First-principles data

Crystal, Space group, System, expt., Method, Calculated minimum direct band gap [eV]
Ba2LaTaO6, R-3, -1.5% uniaxial strain along [0001], -, HSE06@PBE, 5.470
HfSn₃Se₆S₂, -, atomically thin sheet, -, GGA-PBE, 0.245
ordered AlP₀.₂₅As₀.₅Sb₀.₂₅, Pmm2, +3% biaxial strain in the (001) plane, -, HSE06@PBE, 1.475
ZrPtS₂Se₂, -, atomically thin sheet, -, GGA-PBE, 0.823
BeZn₃Te₄, Cm, +1% uniaxial strain along [001], -, PBEsol+D3, 1.609
ordered Sn₀.₅Ge₀.₂₅Si₀.₂₅O₂, Pm, +0.75% biaxial strain in the (001) plane, -, GW (G0W0@PBE), 3.207
ordered Hf₀.₇₅Zr₀.₂₅Se₂, Amm2, -, -, HSE06@PBE, 1.088
GaAlO₃, Cc, on the lattice of InAlO3, "GaAlO3 (alloy, R-3c): band gap = 6.45 eV (film, XPS energy-loss onset)", GGA-PBE, 2.209
HfSnS2Se2, P3m1, -3% biaxial strain in the (0001) plane, -, PBE+D3(BJ), 1.131
BiGe₂SbS₅, -, "atomically thin sheet, +1.5% biaxial strain in its plane", -, HSEsol, 1.110
PbZn₃SeSTe₂, Cm, -, -, PBE0, 2.669
Hf₂ZrSe₆, -, atomically thin sheet, -, HSE06@PBE, 1.444
Pb₃S₂Se, I4/mmm, "+1.5% uniaxial strain along [001], other dimensions held", -, PW91, 0.415
ordered Na₀.₅Li₀.₅TaO₃, Amm2, -, -, PBE0@PBE, 5.364
rock-salt sodium fluoride, Fm-3m, -, optical gap = 10.71 eV, DFT-LDA, 6.499
ordered AlP₀.₅Sb₀.₅, R3m, -0.5% biaxial strain in the (0001) plane, -, GW (G0W0@PBE), 1.166